How well do first-principles methods describe K2PbSe2O8 (R-3m)?

Lattice constant a
- calculated, DFT-HSE06: 5.762 Å
- calculated, DFT-r2SCAN: 5.699 Å
- experiment: 5.706 Å (298 K, powder X-ray diffraction)

Lattice constant c
- calculated, DFT-HSE06: 21.28 Å
- calculated, DFT-r2SCAN: 21.15 Å
- experiment: 21.134 Å (298 K, powder X-ray diffraction)